First-principles data

[revTPSS] B2 TlBr: bulk modulus K = 24 GPa; vs experiment: bulk modulus = 22.47 GPa (CsCl type, single crystal, 293 K, adiabatic, ultrasonic pulse)
[G0W0 and the Bethe-Salpeter equation, for the lowest exciton, which may be dark or indirect] CsSc(SeO3)2 (#62), geometry: r2SCAN: calculated optical band gap = 5.88 eV; vs experiment: optical gap = 5.2 eV (298 K, UV-vis diffuse reflectance)